rhombohedral Al4 Co1 Pt1 Rh2 [No. 166] by HSE → total magnetic moment per atom 0.23 μ_B/atom
trigonal Ni2 Pt1 [No. 164], with the lattice vectors of CoNi₂ by GGA-PBEsol → total magnetic moment per atom 0.48 μ_B/atom
tetragonal Co5 Pd1 [No. 123], (110) biaxial strain, ε∥ = +3%, ε⊥ = 0 by GGA-PBEsol → total magnetic moment per atom 1.46 μ_B/atom
pyrochlore Y₂V₂O₇, under 1.5 GPa pressure by HSE → total magnetic moment per atom 0.18 μ_B/atom
SrCo2O3 [Cmmm], +3.38% shear strain between [001] and [010] by HSE03 (remark: doubtful) → total magnetic moment per atom 0.60 μ_B/atom
monoclinic Cu5 Fe3 [No. 10], under 4 GPa pressure by HSE → total magnetic moment per atom 0.00 μ_B/atom
orthorhombic Cr1 Te2 [No. 58], (001)-plane biaxial strain: -0.5% by r²SCAN (remark: not the ground state) → total magnetic moment per atom 0.00 μ_B/atom [measured: unstrained Cr1 Te2 (P-3m1): saturation moment per atom = 0.7 μB (magnetisation)]
monoclinic Fe1 Mn6 Pt2 [No. 12] by HSE (remark: not the ground state) → total magnetic moment per atom 3.16 μ_B/atom
cubic Co1 Mg1 Mn2 [No. 216] by WC (remark: doubtful) → total magnetic moment per atom 0.26 μ_B/atom
tetragonal Cl1 Pr1 S1 [No. 129], shear strain of +2.4% between the [110] and [001] directions by HSE → total magnetic moment per atom 0.67 μ_B/atom
Fe2CrCSn [P4/mmm], -2% biaxial strain in the (001) plane by rVV10 → total magnetic moment per atom 0.60 μ_B/atom
trigonal Co4 Mn3 Sn2 [No. 164] by r²SCAN → total magnetic moment per atom 1.65 μ_B/atom
MnI3 [P63/mcm], spins parallel by BEEF-vdW → total magnetic moment per atom 1.00 μ_B/atom
Ba2NiN2 [I4/mmm] by HSE → total magnetic moment per atom 0.40 μ_B/atom
tetragonal Al2 Cd1 Fe1 Rh4 [No. 123] by optB88-vdW → total magnetic moment per atom 0.55 μ_B/atom
ThCr2Si2-type SmCo₂P₂, +1.6% strain along the [001] axis, no transverse cell relaxation by r²SCAN+SOC → total magnetic moment per atom 1.41 μ_B/atom
orthorhombic Cu1 Fe1 Sn1 [No. 63] by r²SCAN → total magnetic moment per atom 0.00 μ_B/atom
MoMn3Se4 [P-43m] by GGA-PBEsol (remark: doubtful) → total magnetic moment per atom 1.13 μ_B/atom
VCrFe [P4/nmm] by DFT-LDA → total magnetic moment per atom 0.38 μ_B/atom
orthorhombic Fe1 Mn2 Pd6 [No. 69], shear strain of +1.5% between the [100] and [010] directions by WC (remark: not the ground state) → total magnetic moment per atom 1.37 μ_B/atom
cubic Co1 Pt7 [No. 225], with the lattice vectors of Ru₇Co by optB86b-vdW → total magnetic moment per atom 0.41 μ_B/atom
cubic Mg1 Mn1 Rh2 [No. 225], with the lattice vectors of MgTaRh₂ by DFT-LDA → total magnetic moment per atom 0.94 μ_B/atom
rhombohedral Cd1 Mn1 Te2 [No. 160] by PBEsol+U (remark: not the ground state) → total magnetic moment per atom 1.25 μ_B/atom
tetragonal Co9 Ga2 Zn1 [No. 123], (001)-plane biaxial strain: -4.5% by TM → total magnetic moment per atom 1.06 μ_B/atom
cubic C₄H₁₂Br₄FeAs [No. 216], shear strain of +3% between the [001] and [110] directions by r²SCAN+rVV10 → total magnetic moment per atom 0.23 μ_B/atom
tetragonal Ga5 Ru1 U1 [No. 123] by HSE (remark: not the ground state; doubtful: the run may have ended in a false, metastable or unconverged electronic or spin state) → total magnetic moment per atom 0.31 μ_B/atom
tetragonal Al3 Co3 Ni2 Ti2 [No. 99] by r²SCAN → total magnetic moment per atom 0.31 μ_B/atom
rhombohedral In2 Ni1 O6 Sn1 [No. 146] by r²SCAN+rVV10 → total magnetic moment per atom 0.20 μ_B/atom
monoclinic Co5 Cu1 [No. 10], (010)-plane biaxial strain: -1.5% by TPSS → total magnetic moment per atom 1.35 μ_B/atom
tetragonal Mg1 Mn1 Se2 [No. 123], under 2.5 GPa pressure by GGA-PBEsol (remark: not the ground state) → total magnetic moment per atom 1.14 μ_B/atom
CrCu2 [I4/mmm], on the lattice of CrAu2 by BLYP → total magnetic moment per atom 0.00 μ_B/atom
UNiP2 [P4/nmm] by GGA-PBEsol → total magnetic moment per atom 0.27 μ_B/atom